Computed values

crystal	symmetry	system	theory	remark	result	experiment
VW	Fd-3m, No. 227	-	HSE06	-	density of states within about 0.2 eV of the Fermi level 0.774 states/eV per atom; mean Fermi velocity 5.878 10⁵ m/s; energy relative to the Cmmm structure 5.42 meV/atom	-
In3GaP3Bi	Cm, No. 8	-	r2SCAN	-	calculated band gap 0.0 eV	-
Ta2Nb5	I4/mmm	-	PET-OMAD-S (machine-learned potential)	-	bulk modulus 155 GPa	-
Rh6CuNiAl4	I4/mmm	-2.25% biaxial strain in the (100) plane, other dimensions held	PET-OMat-S (machine-learned potential)	without LO-TO splitting	top optical phonon 386 cm-1	-
HfRh2Fe	P4/mmm, No. 123	-	LDA	not the ground state; doubtful: it relaxed to a cell whose proportions differ from the given one's by over 8%	density of states within about 0.2 eV of the Fermi level 1.169 states/eV per atom; mean Fermi velocity 3.263 10⁵ m/s; spin polarisation near the Fermi level -26.90 %; largest spin moment on one atom 1.855 μB	-
NaCl-type strontium monoxide	-	uniaxial strain ε = -1.6% along [111]	r²SCAN+D4	-	static permittivity 16	unstrained SrO (Fm-3m): static permittivity = 13.3 (273 K, dielectric measurement at 2 MHz)
NiPtTe10	C2/m, No. 12	-	PBEsol+DMFT	-	largest lasting moment of a d shell in the paramagnet 0.104 μB; largest instantaneous moment of a d shell 1.019 μB; mass enhancement of the quasiparticles 1.065	-
Ag2TeI4	I4/m, No. 87	(100)-plane biaxial strain: +0.8%	MACE-MPA-0 (machine-learned potential)	-	lowest optical phonon at the zone centre (negative if imaginary) 31.09 cm⁻¹	-
WV3C4	P-6m2, No. 187	-	r2SCAN	-	phonon-limited resistivity at 300 K 60 μΩ cm	-
Mg2Cu3S4Te	R3m	+3% uniaxial strain along [0001], other dimensions held	rVV10	-	density of states within about 0.2 eV of the Fermi level 0.664 states/eV per atom	-
tin(II) oxide	Pca21, No. 29	-	BEEF-vdW	-	energy of formation -1.4 eV/atom	SnO (P4/nmm): formation enthalpy = -68.4 kcal/mol (single crystal, 298 K)
LiMgIrSn	F-43m, No. 216	-	HSE06	-	volume 16 Å³/atom	-
HfTaNbC2	Imm2, No. 44	(001)-plane biaxial strain: +2%	LDA	-	density of states within about 0.2 eV of the Fermi level 0.340 states/eV per atom	-
Ag2TlPO4	I-42m, No. 121	same cell size and shape as Na2TlPO4	r2SCAN	without LO-TO splitting	top optical phonon 982 cm-1	-
zinc metavanadate	C2, No. 5	-	PBEsol	-	long-wavelength refractive index (mean over directions) 2.170	-
L12 Fe3Pt	Pm-3m, No. 221	-	MS-B86bl	-	density of states within about 0.2 eV of the Fermi level 1.037 states/eV per atom; mean Fermi velocity 3.137 10⁵ m/s; spin polarisation near the Fermi level -70.73 %; largest spin moment on one atom 2.895 μB	ordered moment = 2.7 μB (ordered fcc, for Fe)
Zr3AgZn2	P4/mmm, No. 123	(001)-plane biaxial strain: -0.8%	r2SCAN	-	strain normal to the (001) plane 1.264 %	-
WP4	C2/m, No. 12	-	rSCAN	-	density of states within about 0.2 eV of the Fermi level 0.285 states/eV per atom	-
BiAsTe2S	P2/m	-	r²SCAN+D3(BJ)	without LO-TO splitting	top optical phonon 245 cm-1	-
Zn2Ge2P2SbAs	P1, No. 1	(001)-plane biaxial strain: +2.4%	MACE-MPA-0+D3(BJ) (machine-learned potential)	-	volume 23 Å³/atom	-
Ni3AgN	Pm-3m, No. 221	+3% biaxial strain parallel to (001), zero out-of-plane strain	r2SCAN	-	density of states within about 0.2 eV of the Fermi level 0.729 states/eV per atom; spin polarisation near the Fermi level -58.55 %; largest spin moment on one atom 0.452 μB; energy relative to the unstrained cell 25.86 meV/atom; mean in-plane stress, positive in tension 11.61 GPa	-
CdSnSTe	Pmm2	-	PET-OMAD-S (machine-learned potential)	-	shear modulus (Hill average) 18.02 GPa; Young's modulus (Hill average) 45.78 GPa; Poisson's ratio (Hill average) 0.271; longitudinal speed of sound in a polycrystal 3.094 km/s; transverse speed of sound in a polycrystal 1.736 km/s; elastic Debye temperature 191.4 K	-
HfP2O6F2	P-3m1	-	HSE06+BSE	-	binding energy of the lowest direct exciton 1.564 eV; energy of the lowest bright exciton 5.793 eV; refractive index at 589 nm with excitons 1.637	-
Y2ZrN3	I4/mmm	-	PET-OMAD-S (machine-learned potential)	without LO-TO splitting	top optical phonon 560 cm-1	-
Pb5SnS4Se2	P-3m1, No. 164	(11-20)-plane biaxial strain: +1.2%	r2SCAN	-	lattice constant a 4.283 Å; lattice constant c 21.10 Å; density 7.216 g/cm³; mean distance to the nearest neighbour 3.000 Å; shortest distance from Se to its first shell of neighbours 3.072 Å; longest distance from Se to its first shell of neighbours 3.099 Å	-
Ba2PtSe	P4/mmm	-	LDA	-	calculated smallest direct gap 1.213 eV	-
ScNi5	F-43m, No. 216	-	HSE06	-	density of states within about 0.2 eV of the Fermi level 0.731 states/eV per atom	-
Ga2BP3	P3m1	+2.4% uniaxial strain along [0001]	HSE06	-	calculated smallest direct gap 1.796 eV	-
Al2GaB2P5	Cm, No. 8	uniaxial strain ε = +3% along [010]	LDA	-	volume 16 Å³/atom	-
CrB-type YGe	-	uniaxial strain ε = -2.4% along [100]	r2SCAN	-	longest distance from Ge to its first shell of neighbours 3.187 Å; mean transverse strain 0.782 %	-
Nb2IrPd	P4/mmm, No. 123	-	SevenNet-0 (machine-learned potential)	-	elastic constant C44 71.93 GPa; Poisson's ratio (Hill average) 0.397; longitudinal speed of sound in a polycrystal 4.681 km/s; transverse speed of sound in a polycrystal 1.938 km/s; elastic Debye temperature 257.1 K	-
Mo2Pd5Ir	Amm2, No. 38	-	HSE06	-	energy of formation -0.1 eV/atom	-